Simulation summary

tetragonal La2W4PbSiGe2C2 (I4mm, no. 107) / mBEEF / heat of formation: -0.2 eV atom⁻¹
monoclinic CsGaSe2 (C2/c, no. 15) / WC / theoretical minimum direct energy gap: 2.430 eV
orthorhombic CdSn3O4 (Amm2, no. 38), -1% equibiaxial strain in (001) / HSE06+D3(BJ) / atomic volume: 16 A^3/atom
monoclinic CuGaI4 (C2, no. 5) / r²SCAN / atomic volume: 38 A^3/atom [experiment: CuGaI4 (I-4): volume = 35.91 Å³/atom (diffraction)]
orthorhombic Bi2O2S (Pnnm, no. 58), [001] axis strained by +1%, remaining dimensions unchanged / RS-DDH / theoretical electronic band gap: 1.5 eV
tetragonal Rb2TeO4 (I4/mmm, no. 139) / LAK / average electron effective mass: 0.63 mₑ
monoclinic CaSnI4 (C2/m, no. 12) / OFR2 (remark: doubtful: it includes the strain energy of another functional's geometry) / heat of formation: -1.3 eV atom⁻¹
hexagonal NaGaGe (P63/mmc, no. 194) / HSE / theoretical electronic band gap: 0.7 eV